DFT (r2SCAN) run on Sr2Ni2As2N (space group No. 12) finished: electronic DOS in a window of about ±0.2 eV centered on the Fermi energy = 0.572 states/eV per atom
DFT (LDA) run on 2H-ScCuO2 finished: calculated Eg (direct) = 2.339 eV; vs lab value: ScCuO2 (3-layer polytype, R-3m): optical gap = 3.88 eV (powder, UV-vis absorption spectra)
hybrid DFT (HSE06) run on K3MnO4 (space group No. 121) finished: largest single-site spin moment (m_max) = 1.799 Bohr magnetons
DFT (r2SCAN) run on LaNi7O12 (space group No. 204), at a pressure of 9 GPa finished: total magnetic moment per atom = 0.35 Bohr magnetons per atom
DFT-PBEsol run on CrAu2 (space group No. 139), uniaxial [001] strain of +2.4% finished: a-axis lattice constant = 3.361 Å, c lattice constant = 8.639 Å, ρ = 15.17 g cm⁻³, mean nearest-neighbour (NN) spacing = 2.761 Å, minimum distance from Au to its nearest neighbors = 2.761 Å, maximum distance from Au to its first-shell neighbors = 2.915 Å
r2SCAN+D3(BJ) run on C8H4Cl2N2 (space group No. 15), at a pressure of 1 GPa finished: conduction-band effective mass = 3.21 m_e
hybrid DFT (HSE06) run on In7As4Sb3 (space group R3) finished: calculated Eg (direct) = 0.302 eV, hole effective mass mh* harmonically averaged over directions = 0.051 m_e
DFT-PBEsol run on Ti4NbN4 (space group No. 87) finished: stiffness matrix element C33 = 468.9 GPa, stiffness matrix element C44 = 132.4 GPa, Poisson's ratio (Voigt–Reuss–Hill average) = 0.257, longitudinal sound velocity vl (polycrystalline) = 8.844 km s⁻¹, S-wave velocity of the polycrystalline material = 5.057 km s⁻¹, Debye temperature derived from elastic moduli = 764.9 K
SevenNet-l3i5 (machine-learned potential) run on Ni2Au2In5Bi (space group No. 156) (remark: doubtful: it relaxed to a cell whose proportions differ from the given one's by over 8%; without LO-TO splitting) finished: highest optical phonon frequency at Γ = 169 cm⁻¹
MS2 run on TaNi (space group Pm-3m) (remark: doubtful) finished: average band velocity magnitude at EF = 3.429 10⁵ m/s
r2SCAN+rVV10 run on WCo3Si5 (space group I-4m2), +1.6% biaxial strain in the (001) plane, other dimensions held finished: electronic DOS in a window of about ±0.2 eV centered on the Fermi energy = 0.267 states/eV per atom, strain energy per atom = 9.510 meV atom⁻¹, avg. in-plane stress (+ = tension) = 7.084 GPa
DFT-PBEsol run on LiNbCl6 (space group No. 148) finished: calculated bandgap = 2.10 eV
HISS run on ordered Sr0.2Ca0.8Ag (space group No. 123), biaxial ε∥ = +0.5%, (001) plane finished: calculated bandgap = 0.00 eV
AK13 run on NaLiMgZrSe4 (space group No. 10), uniaxial [100] strain of -1% finished: hole effective mass mh* harmonically averaged over directions = 0.629 m_e
DFT-PBEsol run on Nb3GaC2 (space group No. 194) finished: volume = 13.1 Å3/atom
DFT (r2SCAN) run on Rh (space group Fm-3m), +2% biaxial strain in the (110) plane, other dimensions held finished: electronic DOS in a window of about ±0.2 eV centered on the Fermi energy = 1.360 states/eV per atom, average band velocity magnitude at EF = 5.917 10⁵ m/s, strain energy per atom = 22.31 meV atom⁻¹, avg. in-plane stress (+ = tension) = 12.17 GPa